Calculated properties

* BiGaCl4 [#8]: HSE06 calculated minimum vertical gap between the valence and conduction bands 2.69 eV
* MgHg3F6 [R32]: HSE06 calculated minimum vertical gap between the valence and conduction bands 4.32 eV, calculated SOC-corrected band gap 4.01 eV
* LiAlO2 [#42]: r2SCAN calculated minimum vertical gap between the valence and conduction bands 5.04 eV
* PtGeS [#31]: HSE06 calculated minimum vertical gap between the valence and conduction bands 1.72 eV
* InI [#221]: HSE06 calculated minimum vertical gap between the valence and conduction bands 1.57 eV
* InGa3SeS3 [R3m]: HSE06 calculated minimum vertical gap between the valence and conduction bands 1.97 eV
* CsAgAu2S2 [#12]: HSE06 calculated minimum vertical gap between the valence and conduction bands 2.45 eV
* CsBrF2 [#166]: r²SCAN+rVV10 calculated minimum vertical gap between the valence and conduction bands 3.70 eV
* BaGeF6 [#166]: HSE06 calculated minimum vertical gap between the valence and conduction bands 8.63 eV
* ilmenite-type MgGeO3 [R-3]: HSE06 calculated minimum vertical gap between the valence and conduction bands 6.15 eV, ρ 4.98 g cm⁻³, energy relative to competing phases 14 meV/atom [expt.: density 4.97 g/cm³ (ilmenite); MgGeO3 (Pbca): optical gap 5.68 eV (polycrystal, 295 K, diffuse reflectance)]
* calcite-type CdCO3: HSE06 calculated minimum vertical gap between the valence and conduction bands 5.60 eV, ρ 4.93 g cm⁻³, energy relative to competing phases -208 meV/atom [expt.: density 5.03 g/cm³ (otavite)]
* MgO: r2SCAN calculated minimum vertical gap between the valence and conduction bands 5.68 eV [expt.: band gap 7.8 eV (direct)]